| crystal | symmetry | case | theory | remark | result | experiment |
|---|---|---|---|---|---|---|
| TlBr2I | P6_3/mmc | S_{I}, 1 in 8 | DFT-LDA | - | calculated largest eigenvalue gap in the neighborhood of the Fermi level 1.000 eV; calculated E_LUMO − E_HOMO 0.000 eV | - |
| C2BiO3 | C2/m | - | DSH | - | calculated largest eigenvalue gap in the neighborhood of the Fermi level 4.461 eV; calculated E_LUMO − E_HOMO 4.461 eV | - |
| Cd5ZnS3Te3 | Cm | - | HSE06 hybrid DFT | - | calculated largest eigenvalue gap in the neighborhood of the Fermi level 1.497 eV; calculated E_LUMO − E_HOMO 1.497 eV | - |
| Ga2AlP2As | Pmm2 | neutral V_{Ga} (site 4 of 4), 24-atom cell | DFT (PBEsol) | - | calculated largest eigenvalue gap in the neighborhood of the Fermi level 0.954 eV; calculated E_LUMO − E_HOMO 0.000 eV | - |
| Li2BaSiSSe3 | Cm | Te_{S}, 1 in 8 | PBEsol+D3(BJ) | - | calculated largest eigenvalue gap in the neighborhood of the Fermi level 1.924 eV; calculated E_LUMO − E_HOMO 1.924 eV | - |
| ScAl5N6 | P3m1 | In_{Al} (site 1 of 5), 1 in 20 | TASK | - | calculated largest eigenvalue gap in the neighborhood of the Fermi level 4.119 eV; calculated E_LUMO − E_HOMO 4.119 eV | - |
| KSrRhH6 | F-43m | Ru substituting for Rh, 1 in 8 | r2SCAN meta-GGA | doubtful: the run may have ended in a false, metastable or unconverged electronic or spin state | calculated largest eigenvalue gap in the neighborhood of the Fermi level 2.364 eV; calculated E_LUMO − E_HOMO 0.000 eV | - |
| Ga4AsSb3 | Cm | Al substituting for Ga (site 2 of 6), 12.5% Al | HSE06 hybrid DFT | - | calculated largest eigenvalue gap in the neighborhood of the Fermi level 0.811 eV; calculated E_LUMO − E_HOMO 0.811 eV | undoped GaAs0.25Sb0.75 (alloy, F-43m): band gap = 0.68 eV (polycrystal, 300 K, optical) |
| RaSr2S3 | P-3m1 | neutral Sr_{Ra}, 24-atom cell | HSE06 hybrid DFT | - | calculated largest eigenvalue gap in the neighborhood of the Fermi level 3.337 eV; calculated E_LUMO − E_HOMO 3.337 eV | - |
| UMnO4 | Imma | - | M05-2X | doubtful | calculated largest eigenvalue gap in the neighborhood of the Fermi level 4.983 eV | - |
| Ba2AgCuTe2F2 | P-4m2 | - | HSE06 hybrid DFT | - | calculated largest eigenvalue gap in the neighborhood of the Fermi level 2.385 eV; calculated E_LUMO − E_HOMO 2.385 eV | - |
| Cs5AuO2Se | P4/mmm | neutral Se vacancy, 36-atom cell | r²SCAN+D4 | - | calculated largest eigenvalue gap in the neighborhood of the Fermi level 0.892 eV; calculated E_LUMO − E_HOMO 0.097 eV | - |
| BaCrP2O7 | P-1 | Au substituting for Cr, 1 in 4 | DD-RSH-CAM | - | calculated largest eigenvalue gap in the neighborhood of the Fermi level 6.073 eV; calculated E_LUMO − E_HOMO 6.073 eV; net spin magnetization integrated over the cell 11 μB; maximum spin magnetic moment on a single atom 3.448 μB | - |
| SrCuInS3 | Cmcm | - | HSE06 hybrid DFT | - | calculated largest eigenvalue gap in the neighborhood of the Fermi level 1.606 eV; calculated E_LUMO − E_HOMO 1.606 eV | - |
| Cd3ZnSe2Te2 | Pm | - | DD-RSH-CAM | - | calculated largest eigenvalue gap in the neighborhood of the Fermi level 1.721 eV; calculated E_LUMO − E_HOMO 1.721 eV | - |
| Ga5AlAs2Sb4 | Pm | Si substituting for Sb (site 2 of 4), 25% Si | r2SCAN meta-GGA | - | calculated largest eigenvalue gap in the neighborhood of the Fermi level 0.322 eV; calculated E_LUMO − E_HOMO 0.000 eV | - |
| Y2CBr2 | R-3m | - | HSE12 | - | calculated largest eigenvalue gap in the neighborhood of the Fermi level 1.853 eV; calculated E_LUMO − E_HOMO 1.853 eV | - |
| PbCdSTe | Pmm2 | neutral V_{S} (next to 2 Cd and 4 Pb), 32-atom cell | HSE06 hybrid DFT | - | calculated largest eigenvalue gap in the neighborhood of the Fermi level 0.326 eV; calculated E_LUMO − E_HOMO 0.000 eV | - |
| Rb3WO3F3 | R3 | - | HSE06 hybrid DFT | - | calculated largest eigenvalue gap in the neighborhood of the Fermi level 6.216 eV; calculated E_LUMO − E_HOMO 6.216 eV | - |
| Zr6O11 | Pmm2 | - | HSE06 hybrid DFT | - | calculated largest eigenvalue gap in the neighborhood of the Fermi level 2.805 eV; calculated E_LUMO − E_HOMO 1.148 eV | - |
| WMo3S3Se5 | P1 | neutral V_{Se} (site 1 of 5), 24-atom cell | HSE06+D3 | - | calculated largest eigenvalue gap in the neighborhood of the Fermi level 0.617 eV; calculated E_LUMO − E_HOMO 0.617 eV | - |
| YAlGe2O7 | C2 | neutral V_{Ge}, 33-atom cell | r²SCANh | doubtful: a hybrid seldom loses a moment, so this one has probably kept a false state from its start | calculated largest eigenvalue gap in the neighborhood of the Fermi level 2.086 eV; calculated E_LUMO − E_HOMO 1.302 eV; net spin magnetization integrated over the cell 0.000 μB; maximum spin magnetic moment on a single atom 0.708 μB | - |
| Ga3AlP2Sb2 | C2 | neutral V_{Al}, 32-atom cell | DFT-LDA | - | calculated largest eigenvalue gap in the neighborhood of the Fermi level 0.379 eV; calculated E_LUMO − E_HOMO 0.000 eV | - |
| Zn3SeTe2 | Pmm2 | - | PBEsol+D3(BJ) | - | calculated largest eigenvalue gap in the neighborhood of the Fermi level 1.017 eV; calculated E_LUMO − E_HOMO 1.017 eV | - |
| Hf3ZrTiSe10 | - | S_{Se} (site 2 of 10) in a sheet, 1 in 20 | HISS | - | calculated largest eigenvalue gap in the neighborhood of the Fermi level 1.374 eV; calculated E_LUMO − E_HOMO 1.374 eV | - |
| NbW2ReSe8 | Imm2 | neutral V_{W}, 24-atom cell | N12-SX | - | calculated largest eigenvalue gap in the neighborhood of the Fermi level 0.228 eV; calculated E_LUMO − E_HOMO 0.228 eV | - |
| SrSnGeO5 | C2/c | - | DD-r²SCANH | - | calculated largest eigenvalue gap in the neighborhood of the Fermi level 5.813 eV; calculated E_LUMO − E_HOMO 5.813 eV | - |
| CsAuI4O12 | C2 | - | r2SCAN meta-GGA | - | calculated largest eigenvalue gap in the neighborhood of the Fermi level 2.596 eV; calculated E_LUMO − E_HOMO 2.596 eV | band gap = 2.6 eV |
| Mg2NiO4 | Imma | - | GW (G0W0@HSE06) | - | calculated largest eigenvalue gap in the neighborhood of the Fermi level 3.021 eV; calculated E_LUMO − E_HOMO 3.021 eV | - |
| B3 AlSb | - | Ta_{Al}, 1 in 27 | HSE06 hybrid DFT | - | calculated largest eigenvalue gap in the neighborhood of the Fermi level 1.094 eV; calculated E_LUMO − E_HOMO 1.094 eV; net spin magnetization integrated over the cell 2 μB; maximum spin magnetic moment on a single atom 1.326 μB | undoped AlSb (F-43m): band gap = 1.6 eV (300 K) |
| Mg3Zn4O7 | Imm2 | La_{Mg} (site 2 of 2), 1 in 6 | r2SCAN meta-GGA | - | calculated largest eigenvalue gap in the neighborhood of the Fermi level 2.081 eV; calculated E_LUMO − E_HOMO 0.000 eV | - |
| KCrS2 | R3m | - | HSE06 hybrid DFT | - | calculated largest eigenvalue gap in the neighborhood of the Fermi level 2.435 eV; calculated E_LUMO − E_HOMO 2.435 eV; maximum spin magnetic moment on a single atom 3.098 μB | KCrS2 (R-3m): ordered moment = 3.04 μB (for Cr, powder neutron diffraction) |